When AgCd (Pm-3m, No. 221) is calculated with MACE-MPA-0 (machine-learned potential), the cell volume per atom is 19.4 A^3/atom. Measurements on it find a volume of 18.46 Å³/atom (diffraction).
When SrRh2 (Fd-3m) is calculated with MACE-MPA-0 (machine-learned potential), the cell volume per atom is 19.6 A^3/atom.
We ran GFN1-xTB (tight binding) on GaP (gallium phosphide) (at 4 GPa) and found that its cell volume per atom is 21.4 A^3/atom. Experimentally, GaP (F-43m) at ambient pressure has a volume of 20.24 Å³/atom (diffraction).
We ran DFT (PBEsol) on Be (beryllium) (P6_3/mmc, No. 194) and found that its cell volume per atom is 7.9 A^3/atom. In the lab, Be (P63/mmc) shows a volume of 8.11 Å³/atom (diffraction).
We ran DFT (PBE) on B2 YZn (+2% (001) biaxial strain) and found that its cell volume per atom is 23.0 A^3/atom. In experiments on unstrained YZn (Pm-3m), the volume is 22.56 Å³/atom (diffraction).
When wurtzite beryllium oxide (at 6 GPa) is calculated with Tersoff (force field), the cell volume per atom is 7.2 A^3/atom. In the lab, BeO (P63mc) at ambient pressure shows a volume of 6.90 Å³/atom (diffraction).
When Ta2ZrC3 (I4/mmm) is calculated with DFT (PBEsol), the cell volume per atom is 11.5 A^3/atom.
We ran PBE+D3(BJ) on greenockite (cadmium sulphide) (+1.5% (0001) biaxial strain) and found that its cell volume per atom is 25.2 A^3/atom. In experiments on unstrained CdS (P63mc), the volume is 25.12 Å³/atom (diffraction).
When zinc-blende AlAs (F-43m) (-2.25% biaxial strain in the (001) plane) is calculated with GFN1-xTB (tight binding), the cell volume per atom is 21.3 A^3/atom. In experiments on unstrained AlAs (F-43m), the volume is 22.67 Å³/atom (diffraction).
When Ti3CN2 (I4/mmm) is calculated with PET-OMat-S (machine-learned potential), the cell volume per atom is 9.8 A^3/atom.
When Ag (silver) (-1.5% (001) biaxial strain) is calculated with DFT-LDA, the cell volume per atom is 16.1 A^3/atom. Experimentally, unstrained Ag (Fm-3m) has a volume of 17.05 Å³/atom (293 K, diffraction).
We ran DFT (PBEsol) on antifluorite Li2S (Fm-3m) and found that its cell volume per atom is 15.1 A^3/atom. Experiment gives Li2S (Fm-3m) a volume of 15.62 Å³/atom (diffraction).
When ordered W0.25Mo0.75 (P4/mmm, No. 123) is calculated with DFT (PBEsol), the cell volume per atom is 15.4 A^3/atom.
When ordered Sn0.25Si0.75 (P3m1, No. 156) is calculated with DFT (PBEsol), the cell volume per atom is 23.2 A^3/atom.
When ZnO (zinc oxide) (F-43m, No. 216) (uniaxial [001] strain of -1%) is calculated with Tersoff (force field), the cell volume per atom is 11.8 A^3/atom. Experimentally, unstrained ZnO (P63mc) has a volume of 11.90 Å³/atom (293 K, diffraction).
When tetragonal lanthanum dicarbide (I4/mmm, No. 139) is calculated with DFT (PBE), the cell volume per atom is 17.1 A^3/atom. In experiments on it, the volume is 16.95 Å³/atom (diffraction).
When TiMo3 (P2/m, No. 10) is calculated with SevenNet-l3i5 (machine-learned potential), the cell volume per atom is 15.8 A^3/atom.
We ran DFT (PBE) on beta-magnesium arsenide and found that its cell volume per atom is 21.6 A^3/atom. In experiments on Mg3As2 (Pn-3m), the volume is 22.70 Å³/atom (diffraction).
When α-GeTe (R3m) (-1% uniaxial strain along [1-100]) is calculated with r2SCAN meta-GGA, the cell volume per atom is 27.8 A^3/atom. Experiment gives unstrained GeTe (Fm-3m) a volume of 27.16 Å³/atom (diffraction).
We ran r2SCAN meta-GGA on metacinnabar (mercury sulfide) and found that its cell volume per atom is 26.2 A^3/atom. Experiment gives it a volume of 25.05 Å³/atom (diffraction).
When L1₁-ordered PtCu (at 15 GPa) is calculated with DFT (PBEsol), the cell volume per atom is 12.7 A^3/atom.
When AlPb (P4/mmm, No. 123) is calculated with EAM (force field), the cell volume per atom is 24.6 A^3/atom.
When NaN3 (sodium azide) (R-3m, No. 166) (uniaxial [11-20] strain of +1%) is calculated with DFT (PBEsol), the cell volume per atom is 14.6 A^3/atom.
We ran DFT (PBE) on rock-salt lead selenide and found that its cell volume per atom is 30.0 A^3/atom. Experiment gives it a volume of 28.71 Å³/atom (diffraction).
When KYSe2 (R-3m, No. 166) is calculated with DFT-LDA, the cell volume per atom is 26.9 A^3/atom.
When quartz (silica) (P3_121, No. 152) (-0.5% (0001) biaxial strain) is calculated with non-SCC DFTB (tight binding), the cell volume per atom is 12.2 A^3/atom. Measurements on unstrained SiO2 (P3121) find a volume of 12.62 Å³/atom (diffraction).
We ran r2SCAN meta-GGA on zinc-blende SiGe (F-43m) (-2.4% biaxial strain in the (001) plane) and found that its cell volume per atom is 20.7 A^3/atom.
We ran MACE-MPA-0 (machine-learned potential) on Ti2CuAl (P4/mmm, No. 123) and found that its cell volume per atom is 15.1 A^3/atom.
We ran DFT (PBEsol) on hexagonal lanthanum oxysulfide (P-3m1, No. 164) (+4.5% (0001) biaxial strain) and found that its cell volume per atom is 20.1 A^3/atom. Experiment gives unstrained La2O2S (P-3m1) a volume of 19.70 Å³/atom (diffraction).
We ran r2SCAN meta-GGA on TiMo2 (P-3m1, No. 164) and found that its cell volume per atom is 15.7 A^3/atom.
We ran vdW-DF-cx on Sc2Ge (P6_3/mmc, No. 194) and found that its cell volume per atom is 19.3 A^3/atom.
When MgGeN2 (magnesium germanium nitride) (R3m, No. 160) (+1.5% (0001) biaxial strain) is calculated with optB88-vdW, the cell volume per atom is 12.8 A^3/atom.